Formula	Space group	Case	Method	Result	expt.
CaCuSe2	P4/mmm	-	SevenNet-l3i5 (machine-learned potential)	elastic modulus C44 6.94 GPa; ν_H 0.372; polycrystalline longitudinal sound velocity 3.764 km s⁻¹; speed of sound (shear waves, polycrystal) 1.699 km s⁻¹; elastic Debye temperature θ_D 200.2 K	-
ilmenite-type potassium metaantimonate	-	-	PET-OMAD-S (machine-learned potential)	elastic modulus C44 22.18 GPa; ν_H 0.295; polycrystalline longitudinal sound velocity 4.977 km s⁻¹; speed of sound (shear waves, polycrystal) 2.685 km s⁻¹; elastic Debye temperature θ_D 358.1 K	-
zinc-blende boron phosphide	F-43m, #216	external pressure of 10 GPa	GGA-PBE	elastic modulus C44 203.6 GPa; ν_H 0.159; polycrystalline longitudinal sound velocity 11.76 km s⁻¹; speed of sound (shear waves, polycrystal) 7.486 km s⁻¹; elastic Debye temperature θ_D 1098 K	BP (F-43m) at ambient pressure: C44 = 160 GPa (293 K), Poisson's ratio = 0.19; BP (sphalerite, F-43m) at ambient pressure: Debye temperature = 980 K (approximate, low-temperature form)
KBrO3	R3m	-	PET-OMat-S (machine-learned potential)	elastic modulus C44 7.41 GPa; ν_H 0.232; polycrystalline longitudinal sound velocity 2.833 km s⁻¹; speed of sound (shear waves, polycrystal) 1.675 km s⁻¹; elastic Debye temperature θ_D 207.2 K	-
Nb3WAl2C2	P3m1, #156	-	PET-MAD-S 1.6 (machine-learned potential)	elastic modulus C44 146.8 GPa; ν_H 0.224; polycrystalline longitudinal sound velocity 6.712 km s⁻¹; speed of sound (shear waves, polycrystal) 4.001 km s⁻¹; elastic Debye temperature θ_D 544.6 K	-
CdBeSSe	P3m1, #156	-	MACE-MPA-0+D3(BJ) (machine-learned potential)	elastic modulus C44 18.94 GPa; ν_H 0.333; polycrystalline longitudinal sound velocity 4.656 km s⁻¹; speed of sound (shear waves, polycrystal) 2.329 km s⁻¹; elastic Debye temperature θ_D 282.0 K	-
SrCAs2	R-3m, #166	-	rev-vdW-DF2	elastic modulus C44 -2.36 GPa	-
OsB2	P63/mmc	-	PET-OMAD-S (machine-learned potential)	elastic modulus C44 195.3 GPa; ν_H 0.264; polycrystalline longitudinal sound velocity 6.368 km s⁻¹; speed of sound (shear waves, polycrystal) 3.607 km s⁻¹; elastic Debye temperature θ_D 575.4 K	OsB2 (Pmmn): Debye temperature = 550 K
magnesia (MgO)	-	external pressure of 3 GPa	GGA-PBE	elastic modulus C44 146.7 GPa; ν_H 0.193; polycrystalline longitudinal sound velocity 9.696 km s⁻¹; speed of sound (shear waves, polycrystal) 5.982 km s⁻¹; elastic Debye temperature θ_D 931.5 K	MgO (Fm-3m) at ambient pressure: Debye temperature = 946 K (limit as T approaches 0 K); MgO (periclase, Fm-3m): longitudinal speed of sound = 9.7 km/s (298 K, isotropic aggregate (VRH)); MgO (periclase, Fm-3m) at ambient pressure: C44 = 148 GPa (single crystal, 298 K); MgO (rock salt, Fm-3m) at ambient pressure: Poisson's ratio = 0.183 (293 K, Hill average of single-crystal constants, resonance), transverse speed of sound = 6.04 km/s (293 K, Hill average of single-crystal constants, resonance)
ZrAl3	Pm-3m	on the lattice of ZrIr3	GGA-PBE	elastic modulus C44 107.0 GPa; ν_H 0.246; polycrystalline longitudinal sound velocity 7.778 km s⁻¹; speed of sound (shear waves, polycrystal) 4.514 km s⁻¹; elastic Debye temperature θ_D 596.2 K	unstrained ZrAl3 (I4/mmm): Poisson's ratio = 0.19 (single crystal), Debye temperature = 577 K (single crystal, 295 K, from elastic constants, ultrasonic velocities)
B2 cobalt aluminide	-	external pressure of 6 GPa	GGA-PBEsol	elastic modulus C44 168.3 GPa; ν_H 0.252; polycrystalline longitudinal sound velocity 7.764 km s⁻¹; speed of sound (shear waves, polycrystal) 4.470 km s⁻¹; elastic Debye temperature θ_D 666.2 K	CoAl (Pm-3m) at ambient pressure: Debye temperature = 630 K (calorimetric, adiabatic low-temperature calorimetry)
NbMo2CN2	P-6m2, #187	-	PET-OMat-S (machine-learned potential)	elastic modulus C44 198.5 GPa; ν_H 0.241; polycrystalline longitudinal sound velocity 8.561 km s⁻¹; speed of sound (shear waves, polycrystal) 5.000 km s⁻¹; elastic Debye temperature θ_D 752.7 K	-
TaVC	P3m1, #156	-	PET-OMat-S (machine-learned potential)	elastic modulus C44 72.58 GPa; ν_H 0.312; polycrystalline longitudinal sound velocity 5.662 km s⁻¹; speed of sound (shear waves, polycrystal) 2.959 km s⁻¹; elastic Debye temperature θ_D 425.0 K	-
rock-salt SrTe	Fm-3m	at 0.5 GPa	GGA-PBEsol	elastic modulus C44 14.83 GPa; ν_H 0.253; polycrystalline longitudinal sound velocity 3.684 km s⁻¹; speed of sound (shear waves, polycrystal) 2.119 km s⁻¹; elastic Debye temperature θ_D 213.3 K	-
NiCuAl3	P3m1	-	SevenNet-0 (machine-learned potential)	elastic modulus C44 29.39 GPa; ν_H 0.376; polycrystalline longitudinal sound velocity 6.064 km s⁻¹; speed of sound (shear waves, polycrystal) 2.707 km s⁻¹; elastic Debye temperature θ_D 374.0 K	-
TiPt2Al	P4mm, #99	-	PET-OMAD-S (machine-learned potential)	elastic modulus C44 64.94 GPa; ν_H 0.384	-
ZrPtGe	F-43m	-	GGA-PBEsol	elastic modulus C44 78.70 GPa; ν_H 0.321; polycrystalline longitudinal sound velocity 4.877 km s⁻¹; speed of sound (shear waves, polycrystal) 2.504 km s⁻¹; elastic Debye temperature θ_D 311.7 K	-
2H graphite (carbon)	-	-	rev-vdW-DF2	elastic modulus C44 5.23 GPa; ν_H 0.207	C44 = 3.84 GPa (graphite, from TA phonon dispersion slope, inelastic neutron scattering), Poisson's ratio = 0.31 (graphite, polycrystal, 298 K, isotropic graphite, extrapolated to zero porosity)
zircon-type LuPO4	I41/amd	-	PET-OMAD-S (machine-learned potential)	elastic modulus C44 51.41 GPa; ν_H 0.253; polycrystalline longitudinal sound velocity 5.709 km s⁻¹; speed of sound (shear waves, polycrystal) 3.283 km s⁻¹; elastic Debye temperature θ_D 477.9 K	C44 = 84.6 GPa (Brillouin scattering), Poisson's ratio = 0.31 (Hill average of elastic constants measured by Brillouin scattering), longitudinal speed of sound = 6.4 km/s (as a Hill average, from the elastic constants), transverse speed of sound = 3.35 km/s (as a Hill average, from the elastic constants), Debye temperature = 495.1 K (single crystal, from elastic constants)
KLi2Sb	Fm-3m, #225	-	GGA-PBEsol	elastic modulus C44 12.20 GPa; ν_H 0.247; polycrystalline longitudinal sound velocity 3.872 km s⁻¹; speed of sound (shear waves, polycrystal) 2.245 km s⁻¹; elastic Debye temperature θ_D 262.2 K	-
Ca2AsBr	R-3m, #166	-	PET-OMAD-S (machine-learned potential)	elastic modulus C44 17.39 GPa; ν_H 0.235; polycrystalline longitudinal sound velocity 4.036 km s⁻¹; speed of sound (shear waves, polycrystal) 2.374 km s⁻¹; elastic Debye temperature θ_D 260.0 K	-
zinc(II) selenide (ZnSe)	-	-	GGA-PBEsol	elastic modulus C44 39.61 GPa; ν_H 0.309; polycrystalline longitudinal sound velocity 4.396 km s⁻¹; speed of sound (shear waves, polycrystal) 2.312 km s⁻¹; elastic Debye temperature θ_D 273.4 K	C44 = 40.5 GPa (cubic), Poisson's ratio = 0.28 (polycrystal, CVD), longitudinal speed of sound = 4.27 km/s (298 K), transverse speed of sound = 2.46 km/s, Debye temperature = 276 K
half-Heusler TiNiSb	-	-	GGA-PBEsol	elastic modulus C44 62.93 GPa; ν_H 0.302; polycrystalline longitudinal sound velocity 5.482 km s⁻¹; speed of sound (shear waves, polycrystal) 2.920 km s⁻¹; elastic Debye temperature θ_D 378.6 K	-
AlB2N2P	P3m1, #156	-	PET-OMat-S (machine-learned potential)	elastic modulus C44 24.08 GPa; ν_H 0.348; polycrystalline longitudinal sound velocity 9.547 km s⁻¹; speed of sound (shear waves, polycrystal) 4.606 km s⁻¹; elastic Debye temperature θ_D 725.1 K	-